Compound & Space group & System & Method & Remark & Result & observed \\
\hline
CrVF8 & P-1, triclinic & - & r²SCAN+U & - & heat of formation -2.88 eV atom⁻¹ & - \\
RuSi3 & P-1, triclinic & - & DFT (r2SCAN) & - & V/N 16.4 A^3/atom & - \\
Y2IrGe2 & C2/m, monoclinic & - & DFT (r2SCAN) & - & energy liberated on incorporation of N2 4.66 eV per molecule; first-step gravimetric N2 capacity 2.7 % & - \\
Co2GaF7 & P-1, triclinic & - & r²SCAN+U & - & maximum on-site magnetic moment 2.64 Bohr magnetons; magnetization 0.08 T; energetic preference for ferromagnetism over the lowest-lying alternative ordering -11 meV per magnetic atom & - \\
Mg6CoFe16CrO31N & P1 & - & DFT (r2SCAN) & - & maximum on-site magnetic moment 3.91 Bohr magnetons; magnetization 0.98 T; energetic preference for ferromagnetism over the lowest-lying alternative ordering -184 meV per magnetic atom & - \\
RaGeF6 & F-43m & - & DFT (r2SCAN) & - & V/N 17.7 A^3/atom & - \\
Mn3FeIr2 & Imma, orthorhombic & - & DFT (r2SCAN) & - & total magnetic moment per atom 0.00 μ_B/atom & - \\
Cu2As & P4/nmm & no spin & r²SCAN+rVV10 & - & V/N 13.8 A^3/atom & Cu2As (P4/nmm): volume = 14.21 Å³/atom (diffraction) \\
MgTa & P4/nmm, tetragonal & - & DFT (r2SCAN) & - & V/N 20.4 A^3/atom & - \\
Mg5CrAs4 & P3m1, trigonal & - & r²SCAN+rVV10 & - & heat of formation -0.64 eV atom⁻¹ & - \\
ZrFe4Si2 & P42/mnm, tetragonal & without spin polarization & DFT (r2SCAN) & - & V/N 12.3 A^3/atom & - \\
Sr3Mo2Al3 & Cmcm, orthorhombic & - & DFT (r2SCAN) & the magnetic order is undecided & maximum on-site magnetic moment 0.07 Bohr magnetons; magnetization 0.01 T; modulus of the electron spin polarization P(EF) 9 % & - \\
Sr2LaSi & Pnma & - & DFT (r2SCAN) & - & maximum on-site magnetic moment 0.24 Bohr magnetons; magnetization 0.00 T; modulus of the electron spin polarization P(EF) 0.00 %; energetic preference for ferromagnetism over the lowest-lying alternative ordering -17 meV per magnetic atom & - \\
CuSnOF7 & P1 & - & r²SCAN+rVV10 & - & maximum on-site magnetic moment 1.12 Bohr magnetons; magnetization 0.00 T; modulus of the electron spin polarization P(EF) 0.00 %; energetic preference for ferromagnetism over the lowest-lying alternative ordering -36.9 meV per magnetic atom & - \\
Cu8Bi & P-1, triclinic & - & DFT (r2SCAN) & - & total magnetic moment per atom 0.00 μ_B/atom & - \\
Sr5PtC2S2 & Cm, monoclinic & - & DFT (r2SCAN) & - & heat of formation -1.18 eV atom⁻¹ & - \\